Calculated properties

* Au5ZnIn (space group Cmcm): r2SCAN meta-GGA mean Bader basin volume (Au) 19.8 Å³, mean Bader basin volume (Zn) 11.5 Å³, mean Bader basin volume (In) 16.4 Å³
* Ca3P6O6N8 (space group P-3): r2SCAN meta-GGA mean electron effective mass 1.10 electron masses
* Ca2PtIn (space group P4/mmm): r2SCAN meta-GGA colour CIELAB (L*) 85, colour CIELAB (a*) -1, colour CIELAB (b*) 19, colour CIELAB (C*) 19
* C26H28N6O4S2 (space group P-1): r²SCAN+rVV10 formation energy -0.14 eV per atom
* BaCo2P2 (space group P3221): r2SCAN meta-GGA nearest neighbours (Co–P) 2.20 Å, nearest neighbours (Ba–P) 3.03 Å
* Na2AuInCl6 (space group P1): r²SCAN+rVV10 formation energy -1.46 eV per atom
* Ti3Bi (space group Cmcm): r2SCAN meta-GGA mean Bader charge (Ti) 0.52 e, mean Bader charge (Bi) -1.55 e
* Pd3Sn4 (space group C2/m): r2SCAN meta-GGA states at Fermi level with spin-orbit coupling 0.32 per eV per atom
* Heusler Ru2TaAl: r2SCAN meta-GGA volume 14.5 Å³ per atom
* BaAg6Sn6 (space group Immm): r2SCAN meta-GGA electrons per atom (filled shells, Ba 5p) 5.9, band centre from the Fermi level (filled shells, Ba 5p) -13.91 eV, electrons per atom (filled shells, Ag 4d) 9.8, band centre from the Fermi level (filled shells, Ag 4d) -5.21 eV, electrons per atom (filled shells, Sn 5s) 1.7, band centre from the Fermi level (filled shells, Sn 5s) -7.12 eV
* Pu3BrCl7 (space group P3m1): r²SCAN+rVV10 states at the Fermi level 0.92 per eV per atom
* TaPdSe5 (space group Cmcm): r²SCAN+rVV10 formation energy -0.57 eV per atom
* RbHgRu2O8 (space group C2/m): HSE06 hybrid DFT sizes of the largest moments within atomic spheres (Ru) 0.55 μB, sizes of the largest moments within atomic spheres (O) 0.21 μB
* Ag2VO2(AsO4) (space group P-1): r2SCAN meta-GGA shear modulus 23.2 GPa, Young's modulus 62.1 GPa, Poisson ratio 0.34, density 5.56 g/cm³, hydrostatic bulk modulus 53.7 GPa, universal anisotropy index 2.4
* C12H28N12O2 (space group P-1): r²SCAN+rVV10 shifted to the HSE06 gap refractive index at long wavelengths 1.68, electronic permittivity 2.82, refractive index at 589 nm 1.72, birefringence at long wavelengths 0.320, birefringence at 589 nm 0.398, Abbe number 19
* FrIrCl6 (space group R-3m): r²SCAN+rVV10 net magnetic moment 0.25 μB per atom
* BiPoO4 (space group Cc): r2SCAN meta-GGA electrons per atom (filled shells, Bi 6s) 1.8, band centre from the valence band top (filled shells, Bi 6s) -7.74 eV, electrons per atom (filled shells, Bi 6p) 1.3, band centre from the valence band top (filled shells, Bi 6p) -3.53 eV, electrons per atom (filled shells, Po 6p) 1.5, band centre from the valence band top (filled shells, Po 6p) -4.53 eV
* Sc2TaGe2 (space group P4/mbm): r2SCAN meta-GGA net magnetic moment 0.00 μB per atom
* C7H8ClCuN3O2 (space group P-1): r²SCAN+rVV10 shear modulus 8.6 GPa, Young's modulus 22.6 GPa, Poisson ratio 0.32, density 2.09 g/cm³, hydrostatic bulk modulus 18.3 GPa, universal anisotropy index 5.1
* DyMg3 (space group Fm-3m): r2SCAN meta-GGA volume 24.2 Å³ per atom [experiment: volume = 23.99 Å³/atom (diffraction)]
* RbLiWO4 (space group Cc): r²SCAN shifted to the HSE06 gap refractive index at long wavelengths 1.67, electronic permittivity 2.79, refractive index at 589 nm 1.69, birefringence at long wavelengths 0.003, birefringence at 589 nm 0.003, Abbe number 42
* Ce2Co3Ge5 (space group Ibam): r2SCAN meta-GGA elastic constant (C11) 198 GPa, elastic constant (C12) 72.7 GPa, elastic constant (C13) 74.3 GPa, elastic constant (C22) 173 GPa, elastic constant (C23) 64.0 GPa, elastic constant (C33) 173 GPa
* ordered Sr1.5Ca3.5Pt2 (space group C2/m): r2SCAN meta-GGA states at the Fermi level per eV per atom of its element (Sr 4d) 0.51, states at the Fermi level per eV per atom of its element (Ca 3d) 0.47, states at the Fermi level per eV per atom of its element (Pt 5d) 0.12
* InGaSn3 (space group P2_1/m): r2SCAN meta-GGA resistivity times mean free path along worst axis 17.2 ×10⁻¹⁶ Ω m²
* NbMnGa2 (space group P4/mmm): r2SCAN meta-GGA electrons per atom (filled shells, Nb 4d) 4.6, band centre from the Fermi level (filled shells, Nb 4d) -2.54 eV, electrons per atom (filled shells, Mn 3d) 5.6, band centre from the Fermi level (filled shells, Mn 3d) -2.81 eV, electrons per atom (filled shells, Ga 4s) 1.0, band centre from the Fermi level (filled shells, Ga 4s) -7.40 eV
* Y7Ni2Te2 (space group Imm2): r2SCAN meta-GGA elastic constant (C11) 110 GPa, elastic constant (C12) 41.3 GPa, elastic constant (C13) 40.5 GPa, elastic constant (C22) 111 GPa, elastic constant (C23) 42.2 GPa, elastic constant (C33) 89.7 GPa
* Ba7AgGa5Se15 (space group P31c): r²SCAN+rVV10 calculated least direct gap 2.56 eV
* BaNiAs2 (space group Cmcm): r2SCAN meta-GGA nearest neighbours (Ni–As) 2.43 Å, nearest neighbours (Ba–As) 3.31 Å
* Ca2CoSn2 (space group C2/m), 119Sn Mössbauer spectrum: r2SCAN meta-GGA mean isomer shift against CaSnO3 or SnO2 1.89 mm/s
* BaPm2F8 (space group C2/m): r2SCAN meta-GGA (remark: 4f levels left out) energy above hull 7 meV/atom, density 5.83 g/cm³
* LaAgZnGe2 (space group I-4m2): r2SCAN meta-GGA wavelength (dip in reflectance) 610 nm, reflectance (dip in reflectance) 48 %
* BaTm2ZnO5 (space group Pnma): r2SCAN meta-GGA elastic constant (C44) 61.2 GPa, elastic constant (C55) 101 GPa, elastic constant (C66) 45.6 GPa